Calculated properties

| Crystal | Space group | Method | Bulk modulus B [GPa] | experiment |
|---|---|---|---|---|
| Os2Sc | Fd-3m, No. 227 | r2SCAN meta-GGA | 249 | - |
| CrNb5HfN7 | I4mm, No. 107 | MACE-MPA-0 (machine-learned potential) | 276 | - |
| YB6 | Pm-3m, No. 221 | SevenNet-l3i5 (machine-learned potential) | 175 | bulk modulus = 165.9 GPa (cubic CaB6-type, 300 K, synchrotron X-ray diffraction in diamond anvil cell) |
| Mo3Mg | Pm-3n | PET-OMat-S (machine-learned potential) | 172 | - |